First-principles data

Task: estimate the LDA result for 3R-gallium(II) selenide (+3% biaxial strain in the (0001) plane, other dimensions held).
Answer: calculated smallest direct gap 0.167 eV
When unstrained GaSe (R3m) is measured, the band gap is 2.0 eV.

Q: What does HSE06@PBE give for monoclinic yttrium niobate (-2.4% uniaxial strain along [100])?
A: The calculated smallest direct gap is 5.674 eV.
Experiment gives unstrained YNbO4 (C2/c) an optical gap of 4.3 eV (luminescence excitation spectrum).

Q: What does GW (G₀W₀@PBEsol) give for hafnium tin oxide (HfSnO₄) (Cmmm) (-2.4% uniaxial strain along [100])?
A: The calculated smallest direct gap is 4.195 eV.

Q: What does r²SCAN give for sodium tantalum niobium oxide (Na₂TaNbO₆) (P4/mmm)?
A: The calculated smallest direct gap is 2.465 eV.